formula	symmetry	case	expt.	theory	mean atomic volume [Å³ per atom]
LiAuSb	P-43m	-	-	PET-OMat-S (machine-learned potential)	23
WMoCo6	P-6m2, no. 187	+1.5% strain applied along the [11-20] axis	-	EAM (force field)	12
AgCrSe2	R3m, no. 160	-	volume = 20.66 Å³/atom (4 K, diffraction)	PBE+U	22
YScN2	P4/mmm, no. 123	-4.5% strain applied along the [100] axis	-	DFT (PBE)	13
ferroelectric LiTaO3	R3c	+2.4% biaxial strain in the (0001) plane	unstrained LiTaO3 (R3c): volume = 10.57 Å³/atom (293 K, diffraction)	PET-OMat-S (machine-learned potential)	11
cubic GeSe	-	-	GeSe (Pnma): volume = 22.91 Å³/atom (diffraction)	DFT (PBEsol)	21
Cd4SnSiO8	I-4	-	-	RPBE	16
Ca2RuTaO6	P4/mmm, no. 123	P = 12 GPa	-	DFT (PBEsol)	12